Computed values

When Na2HoTmS4 [P2/m] is calculated with r2SCAN, the mean atomic volume is 22 Å^3/atom. When orthorhombic Au3 Ho1 [Pmmn] is calculated with r2SCAN, the bulk modulus B_0 is 118 GPa. When MnVCl6 [P1] is calculated with r²SCAN+U+rVV10 shifted to the HSE06 gap, the refractive index n (λ → ∞) is 2.17, the ε_∞ is 4.72, the index of refraction at 589 nm is 2.16, the optical birefringence (λ → ∞) is 0.280, the birefringence at a wavelength of 589 nm is 0.698 and the threshold energy for direct absorption of 1 per micrometer is 1.54 eV. When MgPtTeO6 [P42nm] is calculated with r²SCAN + SOC, the band gap E_g including spin-orbit coupling (r2SCAN) is 1.15 eV. We ran r2SCAN on Na9Sn4 [P63/mmc] and found that its mean atomic volume is 28 Å^3/atom. Experimentally, Na9Sn4 (Cmcm) has a volume of 28.99 Å³/atom (diffraction). We ran r2SCAN on triclinic Ca1 Hf7 O15 [P1] and found that its calculated E_g is 4.7 eV. We ran r2SCAN on Sc2BiAs [P63/mmc] and found that its EFG V_zz (Sc) is -0.85 ×10²¹ V/m², its scandium electric field gradient (EFG) asymmetry parameter is 0.00, its Sc quadrupolar coupling magnitude is 4.54 MHz, its highest Sc NQR frequency is 0.972 MHz, its EFG V_zz (Bi) is -11.2 ×10²¹ V/m² and its bismuth electric field gradient (EFG) asymmetry parameter is 0.00. When hexagonal Co1 O3 Ra1 [P63/mmc] is calculated with HSE06, the calculated E_g is 2.7 eV. We ran r2SCAN on Ca4AuSn8 [Pmm2] and found that its ⟨V_Bader⟩(Ca) is 15.1 Å³, its ⟨V_Bader⟩(Au) is 29.7 Å³ and its ⟨V_Bader⟩(Sn) is 33.6 Å³. When monoclinic Au2 Co1 Sc8 [C2/m] is calculated with r2SCAN, the net magnetic moment μ is 0.1 μB/atom. When triclinic Au13 In2 [P-1] is calculated with r2SCAN, the worst-axis ρ_0λ is 17.7 ×10⁻¹⁶ Ω m². When tetragonal Co4 Fe1 Ir15 [P4/mmm] is calculated with r2SCAN, the ⟨V_Bader⟩(Fe) is 8.9 Å³, the ⟨V_Bader⟩(Co) is 9.2 Å³ and the ⟨V_Bader⟩(Ir) is 15.1 Å³.